DFT results

Task: estimate the HSE06 result for Ga6P3Sb2As (Cm, No. 8).
Answer: volume 23.4 Å³ per atom

Q: What does GGA-PBEsol give for ordered LiBa0.5Ca0.5Sb0.5As0.5 (C2/m, No. 12) (remark: doubtful: it relaxed to a cell whose proportions differ from the given one's by over 8%)?
A: The volume is 24.9 Å³ per atom.

Q: What does rev-vdW-DF2 give for GaBNAs (P-6m2) (at 2 GPa)?
A: The volume is 15.3 Å³ per atom.

Task: estimate the PET-OMAD-S (machine-learned potential) result for InAlS3 (R32).
Answer: volume 19.5 Å³ per atom

Q: What does N12 give for Heusler Co2MnGa ((111) plane strained biaxially by +1%)?
A: The volume is 11.4 Å³ per atom.

As measured, RuGa (Pm-3m) has a volume of 13.64 Å³/atom (diffraction).
Task: estimate the r²SCAN result for CsCl-type RuGa.
Answer: volume 13.5 Å³ per atom

Q: What does LDA give for In2Pb (C2/m, No. 12)?
A: The volume is 26.2 Å³ per atom.

Q: What does GGA-PBEsol give for TlSnGaF6 (P3, No. 143) (remark: doubtful)?
A: The volume is 16.9 Å³ per atom.